DFT results

As measured, unstrained ZnO (P63mc) has a highest zone-centre phonon of 551.7 cm⁻¹ (single crystal, 10 K, inelastic neutron scattering). rock-salt ZnO in Fm-3m (+3.6% shear strain between [110] and [001]) was studied in GGA-PBEsol (remark: without LO-TO splitting), where its ω_max(Γ) equals 243 cm-1.
YInCO in P6_3mc, No. 186 was studied in GGA-PBEsol, where its B0 equals 136 GPa.
Cu2GaAlS4 in I-4 was studied in GGA-PBEsol, where its V/N equals 18.2 Å^3/atom.
SnGe2 in P-3m1, No. 164 was studied in BEEF-vdW, where its V/N equals 28.6 Å^3/atom.
Sc2PdZn in Immm, No. 71 was studied in HSE, where its D(E) averaged from about 0.4 eV below to about 0.4 eV above EF equals 0.493 states/eV per atom.
Mg2ZnPb3Se3Te3 in Cm (on the lattice of Mg2ZnCd3Se3Te3) was studied in DFT-LDA, where its theoretical energy band gap equals 0.48 eV.
Hf2Ti2O in P4/mmm (-1% uniaxial strain along [110]) was studied in r²SCAN, where its lowest zone-center optical phonon frequency (negative if imaginary) equals 130.7 cm-1.
WMo in P21/m was studied in GGA-PBEsol, where its V/N equals 15.5 Å^3/atom.
Within r2SCAN+SOC, TaNb2Au6 in R-3m, No. 166 is found to have a D(E) averaged from about 0.2 eV below to about 0.2 eV above EF of 0.277 states/eV per atom.
Z phase (TaCrN) (+0.75% biaxial strain in the (001) plane) was studied in HSE, where its V/N equals 11.0 Å^3/atom.
AgCoPd2As2 in P-4m2, No. 115 was studied in PET-OMat-S (machine-learned potential) (remark: without LO-TO splitting), where its ω_max(Γ) equals 228 cm-1.
Experiment gives unstrained ZnSe (F-43m) a band gap of 2.67 eV (300 K, direct). Within DFT-LDA, zinc-blende ZnSe in F-43m, No. 216 (-3% uniaxial strain along [111]) is found to have a theoretical minimum direct band gap of 0.951 eV.
Sc2NbGaC in P4/mmm, No. 123 was studied in WC (remark: without LO-TO splitting), where its ω_max(Γ) equals 653 cm-1.
Ti4CuAg in Cmmm, No. 65 was studied in HSE, where its lowest zone-center optical phonon frequency (negative if imaginary) equals 103.5 cm-1.
Within SevenNet-0 (machine-learned potential), ScPdNi4 in F-43m is found to have a B0 of 186 GPa.
TaMoVCrC2 in P4mm, No. 99 was studied in HSEsol, where its B0 equals 310 GPa.